Simulation summary

DFT (PBEsol) gives rhombohedral Sb [R-3m] (-1.5% biaxial strain in the (10-10) plane) a density of states within about 0.2 eV of the Fermi level of 0.085 states/eV per atom, an energy relative to the unstrained cell of 2.631 meV/atom and a mean in-plane stress, positive in tension of -1.041 GPa.

r2SCAN+D3(BJ) gives trigonal ReVS3Se [P3m1] (remark: doubtful: a missing or small moment may come from starting with too little spin, or none) a density of states within about 0.2 eV of the Fermi level of 0.884 states/eV per atom.

DFT (r2SCAN) gives SrMgCu<sub>2</sub>Si<sub>2</sub> [#164] (using the SrMgPt<sub>2</sub>Si<sub>2</sub> cell parameters) a density of states within about 0.2 eV of the Fermi level of 0.407 states/eV per atom, a Drude plasma energy (mean over directions) of 4.616 eV, a Drude plasma energy (in the basal plane) of 4.918 eV, a Drude plasma energy (along c) of 3.943 eV, a resistivity times mean free path, ρλ (mean over directions) of 14.98 10⁻¹⁶ Ω m² and a resistivity times mean free path, ρλ (in the basal plane) of 13.60 10⁻¹⁶ Ω m².

LAK gives CrMnAl [#107] a density of states within about 0.2 eV of the Fermi level of 0.559 states/eV per atom and a mean Fermi velocity of 3.118 10⁵ m/s.

DFT (PBEsol) predicts that HfZr<sub>2</sub> [#189] has a density of states within about 0.2 eV of the Fermi level of 1.005 states/eV per atom.

hybrid DFT (HSE06) gives AlYGaSn [#47] (remark: doubtful) a density of states within about 0.2 eV of the Fermi level of 0.261 states/eV per atom.

DFT (r2SCAN) gives LaIrSiP [P4/nmm] a density of states within about 0.2 eV of the Fermi level of 0.329 states/eV per atom.

SG4 gives La4SnSe3 [I4/mmm] (+1.6% uniaxial strain along [100], other dimensions held) a density of states within about 0.2 eV of the Fermi level of 0.445 states/eV per atom, an energy relative to the unstrained cell of 3.591 meV/atom and a uniaxial stress, positive in tension of 2.456 GPa.

hybrid DFT (HSE06) predicts that Ta<sub>2</sub>FeCoPt<sub>4</sub> [#65] has a density of states within about 0.2 eV of the Fermi level of 0.212 states/eV per atom, a spin polarisation near the Fermi level of -25.46 % and a largest spin moment on one atom of 2.899 μB.

DFT (PBEsol) gives NbWPd<sub>2</sub> [#47] a density of states within about 0.2 eV of the Fermi level of 0.707 states/eV per atom, a shear modulus (Hill average) of 107.3 GPa, a Young's modulus (Hill average) of 281.1 GPa, a Drude plasma energy (mean over directions) of 6.025 eV, a resistivity times mean free path, ρλ (mean over directions) of 8.656 10⁻¹⁶ Ω m² and a Poisson's ratio (Hill average) of 0.310.

rVV10 gives CoB [Pnma] a density of states within about 0.2 eV of the Fermi level of 0.260 states/eV per atom.

HSE12s predicts that A15 Ta<sub>3</sub>Au [#223] (ε_[001] = +1%, uniaxial) has a density of states within about 0.2 eV of the Fermi level of 1.125 states/eV per atom, an energy relative to the unstrained cell of 1.926 meV/atom and a uniaxial stress, positive in tension of 3.667 GPa.

DFT (PBEsol) gives beta-Sn [#141] a density of states within about 0.2 eV of the Fermi level of 0.467 states/eV per atom, a mean Fermi velocity of 12.85 10⁵ m/s, a Drude plasma energy (mean over directions) of 9.117 eV, a Drude plasma energy (in the basal plane) of 9.398 eV, a Drude plasma energy (along c) of 8.527 eV and a resistivity times mean free path, ρλ (mean over directions) of 8.290 10⁻¹⁶ Ω m².

SCAN predicts that SrPdPt2O6 [Cmmm] (+3% biaxial strain in the (100) plane) has a density of states within about 0.2 eV of the Fermi level of 0.141 states/eV per atom.

DFT-LDA predicts that ScTe [P63/mmc] (at 3 GPa) has a density of states within about 0.2 eV of the Fermi level of 0.493 states/eV per atom.

WC predicts that Ti<sub>2</sub>MoCu [#123] has a density of states within about 0.2 eV of the Fermi level of 0.996 states/eV per atom and a mean Fermi velocity of 3.094 10⁵ m/s.

DFT (PBEsol) gives AuPd<sub>3</sub>In<sub>2</sub> [#38] a density of states within about 0.2 eV of the Fermi level of 0.311 states/eV per atom, a shear modulus (Hill average) of 34.73 GPa, a Young's modulus (Hill average) of 96.82 GPa, a Drude plasma energy (mean over directions) of 5.584 eV, a resistivity times mean free path, ρλ (mean over directions) of 14.18 10⁻¹⁶ Ω m² and a Poisson's ratio (Hill average) of 0.394.

optB88-vdW gives Nb<sub>2</sub>AlC [#166] (+3% isotropic strain within the (0001) plane) a density of states within about 0.2 eV of the Fermi level of 0.509 states/eV per atom and a mean Fermi velocity of 4.350 10⁵ m/s.

DFT (PBEsol) gives Ta<sub>2</sub>Au<sub>3</sub> [#129] a density of states within about 0.2 eV of the Fermi level of 0.696 states/eV per atom.

TPSS predicts that CoAsS [#31] has a density of states within about 0.2 eV of the Fermi level of 0.069 states/eV per atom.

rMS-RPBEl predicts that InGa<sub>3</sub>P<sub>2</sub>Sb<sub>2</sub> [#156] ((0001) in-plane biaxial strain of +3%, no out-of-plane cell relaxation) has a density of states within about 0.2 eV of the Fermi level of 0.042 states/eV per atom.

vdW-DF-cx gives Au<sub>3</sub>Pd [#194] (using the Au<sub>3</sub>Cu cell parameters) a density of states within about 0.2 eV of the Fermi level of 0.295 states/eV per atom.

hybrid DFT (HSE06) predicts that TaNbVSi<sub>6</sub> [#3] has a density of states within about 0.2 eV of the Fermi level of 0.310 states/eV per atom.

DFT (r2SCAN) predicts that Co<sub>5</sub>Li [#123] has a density of states within about 0.2 eV of the Fermi level of 0.607 states/eV per atom, a spin polarisation near the Fermi level of -59.37 % and a largest spin moment on one atom of 1.921 μB.

In experiments on unstrained Ni0.5Pt0.5 (alloy, Fm-3m), the ordered moment is 0.28 μB (for Ni, magnetic diffuse neutron scattering). DFT (r2SCAN) predicts that PtNi [#166] (-1% isotropic strain within the (11-20) plane) has a density of states within about 0.2 eV of the Fermi level of 0.631 states/eV per atom, a mean Fermi velocity of 5.370 10⁵ m/s, a spin polarisation near the Fermi level of -44.89 %, a largest spin moment on one atom of 0.973 μB, an energy relative to the unstrained cell of 3.420 meV/atom and a mean in-plane stress, positive in tension of -4.077 GPa.

DFT (PBEsol) gives TiCuGe [#189] a density of states within about 0.2 eV of the Fermi level of 0.815 states/eV per atom, a shear modulus (Hill average) of 82.10 GPa, a Young's modulus (Hill average) of 208.4 GPa, an elastic constant C11 of 243.2 GPa, an elastic constant C12 of 90.72 GPa and an elastic constant C13 of 115.6 GPa.

DFT (PBEsol) predicts that Sn<sub>3</sub>InO [#221] (+2% isotropic strain within the (001) plane) has a density of states within about 0.2 eV of the Fermi level of 0.397 states/eV per atom, an energy relative to the unstrained cell of 6.322 meV/atom and a mean in-plane stress, positive in tension of 2.170 GPa.

DFT (r2SCAN) predicts that TaZr<sub>3</sub>C<sub>4</sub> [#221] has a density of states within about 0.2 eV of the Fermi level of 0.193 states/eV per atom.

r2SCAN-L gives Ti<sub>2</sub>InC MAX phase (ε_[0001] = -2.25%, uniaxial) a density of states within about 0.2 eV of the Fermi level of 0.317 states/eV per atom, an energy relative to the unstrained cell of 6.332 meV/atom and a uniaxial stress, positive in tension of -5.636 GPa.

DFT (PBEsol) gives BaTaN<sub>2</sub> [#166] a density of states within about 0.2 eV of the Fermi level of 0.337 states/eV per atom, a mean Fermi velocity of 6.294 10⁵ m/s, a shear modulus (Hill average) of 123.8 GPa, a Young's modulus (Hill average) of 302.4 GPa, an elastic constant C11 of 351.7 GPa and an elastic constant C12 of 94.43 GPa.

DFT (r2SCAN) predicts that V<sub>2</sub>GaC MAX phase (ε_[11-20] = +1.2%, uniaxial) has a density of states within about 0.2 eV of the Fermi level of 0.564 states/eV per atom, an energy relative to the unstrained cell of 1.526 meV/atom and a uniaxial stress, positive in tension of 3.468 GPa.

DFT (r2SCAN) predicts that BaMg<sub>2</sub>AgAu [#107] has a density of states within about 0.2 eV of the Fermi level of 0.464 states/eV per atom, a Drude plasma energy (mean over directions) of 4.636 eV, a Drude plasma energy (in the basal plane) of 4.907 eV, a Drude plasma energy (along c) of 4.040 eV, a resistivity times mean free path, ρλ (mean over directions) of 16.57 10⁻¹⁶ Ω m² and a resistivity times mean free path, ρλ (in the basal plane) of 14.71 10⁻¹⁶ Ω m².